Simulation summary

According to r2SCAN meta-GGA, rhombohedral AgBiSe₂ has an a-axis length of 4.169 Å, a cell length c of 19.80 Å, a ρ_calc of 7.936 g/cc and an average nearest-neighbor distance ⟨d_NN⟩ of 2.897 Å. In experiments on it, a = 4.165, c = 19.793 Å (diffraction). In experiments on AgBiSe2 (room-temperature phase, hexagonal, P-3m1), the density is 7.94 g/cm³ (298 K, X-ray).

According to DFT (PBEsol), Ga₄Sb₃As in P4̄3m has an atomic volume of 27 Å^3/atom.

According to DFT (PBEsol), CdHgS2 in P3m1 (P3m1 order with 17% unlike pairs) has an enthalpy of formation of -0.4 eV/atom.

According to DFT (PBE), ferroelectric LiNbO3 in R3c has an energy relative to the R3̄c phase of -29.57 meV atom⁻¹.

According to PET-MAD-S 1.6 (machine-learned potential), CuSn₂SbBr₈ in P4mm (remark: doubtful: it includes the strain energy of another functional's geometry) has an enthalpy of formation of -0.6 eV/atom.

At the DFT (PBEsol) level, FePI in Pmn2₁ (uniaxially strained by -2% along [010]) shows a lowest optical phonon frequency at Γ (imaginary shown as negative) of 119.5 cm^-1.

According to DFT (PBEsol), chalcopyrite NaPN₂ in I4̄2d ((001) biaxial strain, ε = -0.8%) has an atomic volume of 11 Å^3/atom. In the lab, unstrained NaPN2 (I-42d) shows a volume of 10.78 Å³/atom (diffraction).

According to r2SCAN meta-GGA, La₂ScGaO₆ in Fm3̄m has an atomic volume of 12 Å^3/atom.

According to rSCAN, an atomically thin sheet of MoSe₂ (uniaxial strain of +1.2% in the sheet plane, transverse to the shortest primitive vector) has a valence band maximum below the vacuum level of 5.6 eV.

According to DFT (PBE), W₃PtSi₅ in Imm2 (lattice fixed to that of W₃GeSi₅) has a computed band gap of 0.0 eV.

At the DFT (PBE) level, PtFe in Pm3̄m (remark: not the ground state) shows a magnetic moment per atom of 1.7 Bohr magnetons per atom. When PtFe (P4/mmm) is measured, the saturation moment per atom is 1.7 μB (magnetization).

According to r2SCAN+SOC, LuPdIn in P-62m (+2% biaxial strain in the (0001) plane) has an electronic density of states near the Fermi level (within about 0.2 eV) of 0.599 states/eV per atom.

At the DFT (PBEsol) level, WMoN2 in P63/mmc (-1.6% biaxial strain in the (0001) plane) shows an a-axis length of 2.786 Å, a cell length c of 11.53 Å, a ρ_calc of 13.19 g/cc, an average nearest-neighbor distance ⟨d_NN⟩ of 2.147 Å, a shortest W–X distance (X in the first shell) of 2.186 Å and a d_max from W to its first coordination shell of 2.186 Å.

At the HSE06 hybrid DFT level, Cs₂Ni₂Cl₃I₃ in Cm (uniaxially strained by +1% along [001]) shows a computed band gap of 2.8 eV.

According to r2SCAN meta-GGA, KLaSn2O6 in P4/mmm (at 2.5 GPa) has an a-axis length of 4.034 Å, a cell length c of 8.131 Å, a ρ_calc of 6.416 g/cc, an average nearest-neighbor distance ⟨d_NN⟩ of 2.175 Å, a shortest K–X distance (X in the first shell) of 2.853 Å and a d_max from K to its first coordination shell of 3.045 Å.

At the WC level, NaLiS₂ in P3m1 shows a direction-averaged hole mass m_h (harmonic mean) of 1.427 m₀.

According to Stillinger-Weber (force field), CdHg₃S₃Te in P3m1 has an atomic volume of 27 Å^3/atom.

At the DFT (PBEsol) level, Pt₂WGa in Fm3̄m shows an enthalpy of formation of 0.0 eV/atom.

At the HSE06@PBE level, an atomically thin sheet of Mg₂H₂O₃ shows a computed band gap of 4.2 eV.

According to DFT (PBEsol), GdOs2Si2 in I4/mmm has an electronic density of states near the Fermi level (within about 0.2 eV) of 0.609 states/eV per atom, a spin polarisation near the Fermi level of -11.92 % and a max. atomic spin moment m_s of 6.801 μ_B.

At the GFN1-xTB (tight binding) level, moissanite-6H (SiC) shows an electron band mass of 0.61 m₀. Measurements on SiC (P63mc) find an electron mass of 0.61 m_e (6H).

At the PET-OMat-S (machine-learned potential) level, Si₂CGe in P3m1 shows a lowest optical phonon frequency at Γ (imaginary shown as negative) of 135.1 cm^-1.

At the DFT-LDA level, a sheet of SnPtS4 shows a direction-averaged hole mass m_h (harmonic mean) of 0.455 m₀.

At the DFT (PBE) level, anti-Ruddlesden-Popper Sr4Sb2O in I4/mmm shows an a-axis length of 5.006 Å, a cell length c of 17.40 Å, a ρ_calc of 4.647 g/cc and an average nearest-neighbor distance ⟨d_NN⟩ of 2.872 Å.